Calculated properties

At the DFT-PBEsol level, CrRu2ZnHg (space group Pmmn) shows a density of 11.82 g/cc, an average nearest-neighbour interatomic distance of 2.554 Å, an a-axis lattice constant of 2.837 Å, a b of 18.41 Å, a unit-cell parameter c of 5.595 Å and a mean distance between the mercury site and the 14 closest atoms of 3.035 Å.
According to DFT-r2SCAN, Rh2MnYLa (space group Imm2) has a density of 7.601 g/cc and an average nearest-neighbour interatomic distance of 2.756 Å.
At the DFT-HSE06 level, PtHfO4 (space group I4_1md) shows a density of 10.41 g/cc, an average nearest-neighbour interatomic distance of 2.004 Å, an a-axis lattice constant of 6.652 Å, a unit-cell parameter c of 6.309 Å and a mean distance between the hafnium site and the 6 closest atoms of 2.057 Å.
According to DFT-PBEsol, Mn4CaBaAs4 (space group Pm) (remark: not the ground state) has a density of 6.163 g/cc, an average nearest-neighbour interatomic distance of 2.536 Å, an a-axis lattice constant of 6.986 Å, a b of 3.671 Å, a unit-cell parameter c of 7.358 Å and a lattice angle β of the conventional cell of 95.62 deg.
According to DFT-r2SCAN, Ta3ZrGe2 (space group Fmm2) has a density of 12.36 g/cc, an average nearest-neighbour interatomic distance of 2.684 Å, an a-axis lattice constant of 5.267 Å, a b of 8.967 Å, a unit-cell parameter c of 8.867 Å and a mean distance between the germanium site and the 10 closest atoms of 2.697 Å.
At the DFT-PBEsol level, LuCuNiGe2 (space group I-4m2) shows a density of 9.469 g/cc, an average nearest-neighbour interatomic distance of 2.490 Å, an a-axis lattice constant of 3.942 Å, a unit-cell parameter c of 9.985 Å and a mean distance between the lutetium site and the 16 closest atoms of 3.110 Å.
At the r2SCAN+rVV10 level, SnWS3Se (space group Pm) shows a density of 5.928 g/cc, an average nearest-neighbour interatomic distance of 2.432 Å, an a-axis lattice constant of 5.783 Å, a b of 3.504 Å, a unit-cell parameter c of 6.606 Å and a lattice angle β of the conventional cell of 91.59 deg.
At the DFT-r2SCAN level, In2NiIr2Zr3Mg (space group Amm2) shows a density of 9.759 g/cc, an average nearest-neighbour interatomic distance of 2.682 Å, an a-axis lattice constant of 3.447 Å, a b of 12.95 Å, a unit-cell parameter c of 7.402 Å and a mean distance between the indium site and the 2 closest atoms of 2.561 Å.
At the DFT-r2SCAN level, ZnCaBaSe3 (space group P1) (P1 configuration, 61% heteroatomic pairs) shows a density of 4.639 g/cc, an average nearest-neighbour interatomic distance of 2.679 Å, an a-axis lattice constant of 7.333 Å, a b of 8.461 Å and a unit-cell parameter c of 12.34 Å.
At the DFT-r2SCAN level, LiKSeO4 (space group Imm2) (Imm2-ordered) shows a density of 2.183 g/cc, an average nearest-neighbour interatomic distance of 1.818 Å, an a-axis lattice constant of 5.295 Å, a b of 5.730 Å and a unit-cell parameter c of 28.44 Å.
According to DFT-PBEsol, LuBaP2O8 (space group P-3m1) has a density of 4.482 g/cc, an average nearest-neighbour interatomic distance of 1.701 Å, an a-axis lattice constant of 5.344 Å, a unit-cell parameter c of 7.523 Å and a mean distance between the lutetium site and the 6 closest atoms of 2.166 Å.
At the DFT-r2SCAN level, TaMoNi12Ga2 (space group I4/mmm) shows a density of 10.17 g/cc, an average nearest-neighbour interatomic distance of 2.515 Å, an a-axis lattice constant of 5.069 Å, a unit-cell parameter c of 14.24 Å and a mean distance between the molybdenum site and the 12 closest atoms of 2.524 Å.
Experiment gives GaLa (Cmcm) a = 4.493 Å (on the paper's own axes). At the DFT-r2SCAN level, CrB-type GaLa (space group Cmcm) shows a density of 6.177 g/cc, an average nearest-neighbour interatomic distance of 2.931 Å, an a-axis lattice constant of 4.599 Å, a b of 11.48 Å, a unit-cell parameter c of 4.250 Å and a mean distance between the gallium site and the 9 closest atoms of 3.130 Å.
At the DFT-PBEsol level, Cd5SnS3Te3 (space group Cm) shows a density of 6.632 g/cc, an average nearest-neighbour interatomic distance of 2.745 Å, an a-axis lattice constant of 21.12 Å, a b of 4.061 Å, a unit-cell parameter c of 7.169 Å and a lattice angle β of the conventional cell of 109.2 deg.
At the HSE06+D3 level, C20H8O2 (space group P2_1/c) shows a density of 1.576 g/cc, an average nearest-neighbour interatomic distance of 1.217 Å, an a-axis lattice constant of 8.695 Å, a b of 4.513 Å, a unit-cell parameter c of 16.25 Å and a lattice angle β of the conventional cell of 112.1 deg.
At the DFT-r2SCAN level, SnAuCuAg (space group Pmmm) shows a density of 11.65 g/cc, an average nearest-neighbour interatomic distance of 2.888 Å, an a-axis lattice constant of 4.063 Å, a b of 4.106 Å, a unit-cell parameter c of 4.162 Å and a mean distance between the gold site and the 12 closest atoms of 2.906 Å.
According to DFT-PBEsol, ZnSbP (space group R3m) has a density of 6.079 g/cc, an average nearest-neighbour interatomic distance of 2.589 Å, an a-axis lattice constant of 3.674 Å, a unit-cell parameter c of 15.29 Å and a mean distance between the zinc site and the 13 closest atoms of 3.183 Å.
According to DFT-r2SCAN, SrCoAl2 (space group P21/m) has a density of 4.007 g/cc, an average nearest-neighbour interatomic distance of 2.602 Å, an a-axis lattice constant of 4.099 Å, a b of 7.120 Å, a unit-cell parameter c of 6.051 Å and a lattice angle β of the conventional cell of 109.7 deg.
At the DFT-PBEsol level, PtCo2W (space group I-4m2) (alternating spin-up and spin-down (100) planes) shows a density of 16.43 g/cc and an average nearest-neighbour interatomic distance of 2.577 Å.
According to DFT-PBEsol, Pb3SnZn2Te6 (space group P3m1) has a density of 7.761 g/cc, an average nearest-neighbour interatomic distance of 3.019 Å, an a-axis lattice constant of 4.329 Å, a unit-cell parameter c of 21.58 Å and a mean distance between the zinc site and the 6 closest atoms of 2.905 Å.
According to DFT-HSE06, Ag3NaK2C6 (space group C2/m) has a density of 2.993 g/cc, an average nearest-neighbour interatomic distance of 1.857 Å, an a-axis lattice constant of 12.06 Å, a b of 5.948 Å, a unit-cell parameter c of 7.915 Å and a lattice angle β of the conventional cell of 103.9 deg.
When CaSn3 (Pm-3m) is measured, the density is 6.01 g/cm³ (273 K) and a = 4.742 Å (ordered Cu3Au type). According to DFT-r2SCAN, CaSn3 (space group Pm-3m) has a density of 6.171 g/cc, an average nearest-neighbour interatomic distance of 3.353 Å, an a-axis lattice constant of 4.742 Å and a mean distance between the tin site and the 12 closest atoms of 3.353 Å.
According to DFT-r2SCAN, Ga5FeNi4 (space group P4/mmm) has a density of 8.956 g/cc, an average nearest-neighbour interatomic distance of 2.477 Å, an a-axis lattice constant of 2.886 Å and a unit-cell parameter c of 14.23 Å.
According to DFT-r2SCAN, WNb (space group Cmmm) has a density of 13.71 g/cc, an average nearest-neighbour interatomic distance of 2.790 Å, an a-axis lattice constant of 3.219 Å, a b of 4.559 Å, a unit-cell parameter c of 4.570 Å and a mean distance between the tungsten site and the 8 closest atoms of 2.793 Å.